Calculated properties

Crystal & Symmetry & Method & Remark & Volume [Å³ per atom] & experiment \\
\hline
ScSe & Cmcm & DFT-r2SCAN & - & 20.5 & ScSe (Fm-3m): volume 20.09 Å³/atom (diffraction) \\
Mg4AsSe2I & I-4 & DFT-r2SCAN & - & 28.5 & - \\
Fe3PtNi4 & Cmmm & MACE-MPA-0 (machine-learned potential) & - & 12.0 & - \\
MoGeSi & P4/nmm & PET-OMat-S (machine-learned potential) & - & 15.2 & - \\
MnCu5Ge2 & Amm2 & DFT-r2SCAN & not the ground state & 12.8 & - \\
Cu2Si & P-62m & PET-MAD-S 1.6 (machine-learned potential) & - & 12.0 & - \\
RhNi4Al5 & P4/mmm & DFT-PBEsol & - & 12.0 & - \\
Fe7Co2 & P-3m1 & DFT-r2SCAN & - & 11.5 & - \\
BaCaZn & I4mm & DFT (LDA) & - & 31.2 & - \\
Hg2Zn3SeS2Te2 & Cm & PET-OMat-S (machine-learned potential) & - & 27.0 & - \\
ZnIn2Se4 & P3m1 & PET-OMat-S+D3(BJ) (machine-learned potential) & - & 26.2 & ZnIn2Se4 (I-4): volume 26.60 Å³/atom (diffraction) \\
Ba4ZnO & Cmcm & DFT-PBEsol & - & 41.6 & - \\